First-principles data

Hf4HgCd2TlN2 (C2/m), (001) face
functional: LDA
workfunction: 4.7 eV

KRuO4 (I41/a)
functional: r²SCAN
maximum magnetic moment on an individual atom: 0.37 μB
spontaneous magnetization: 0.00 T
expt.: ordered moment 0.57 μB (for Ru, estimated from a single weak magnetic reflection, at 3.5 K, by neutron diffraction, on a powder)

La5B4N9 (Pbcm)
functional: HSE06
calculated Eg (direct): 2.20 eV
calculated energy gap including spin-orbit interaction: 2.20 eV

ZrTa2SnC2 (P-6m2)
functional: r²SCAN
magnetic moment per atom: 0.0 Bohr magnetons per atom